Simulation summary

Within LDA, NbTiGe (I4/mmm) (on the lattice of HfTiGe) is found to have an average DOS within approximately ±0.2 eV of the Fermi level of 0.749 states/eV per atom.

LiFeHf$_2$O$_6$ (R3) (on the lattice of LiFeTi2O6) was studied in HSE06, where its calculated band gap equals 3.82 eV.

Within EAM (force field), L12 PtPd$_3$ (Pm-3m) (-2% biaxial strain in the (001) plane) is found to have a lowest zone-center optical phonon frequency (negative if imaginary) of 111.4 cm^-1.

chalcopyrite MgSiP$_2$ was studied in HSE06, where its calculated band gap equals 2.01 eV. In the lab, it shows a band gap of 2.34 eV (chalcopyrite, UV-vis-NIR transmittance).

FePt$_2$Ni (P4/mmm) (-0.75% uniaxial strain along [001]) was studied in PBEsol, where its lowest zone-center optical phonon frequency (negative if imaginary) equals 106.2 cm^-1.

Within HSE06, ZrNbW$_2$N$_4$ (Pmm2) is found to have a calculated band gap of 0.00 eV.

Within PBEsol, NaLiCdO$_2$ (C2/m) (remark: doubtful) is found to have an average electronic part of the relative permittivity of 4.261 and a direction-averaged n(0) of 2.064.

2H-YCuO2 (P63/mmc) was studied in LAK, where its calculated band gap equals 3.03 eV. In the lab, YCuO2 (phase not stated) shows an optical gap of 3.5 eV.

Within r2SCAN, ScIrGa2 (Cmcm) (at 4.5 GPa) is found to have an average volume per atom of 16.2 Å^3/atom.

Within HSE06, CdGa4Bi4Te (R3m) (-1.5% biaxial strain in the (11-20) plane) is found to have an average volume per atom of 32.0 Å^3/atom.

SbSBr (C2/m) (at 8 GPa) was studied in DD-r2SCANH, where its calculated direct band gap equals 2.167 eV. In the lab, SbSBr (Pnma) at ambient pressure shows an optical gap of 2.2 eV (approximate, light absorption).

Within r2SCAN+rVV10, NbMoSSe$_3$ (P3m1) is found to have an average DOS within approximately ±0.2 eV of the Fermi level of 0.449 states/eV per atom.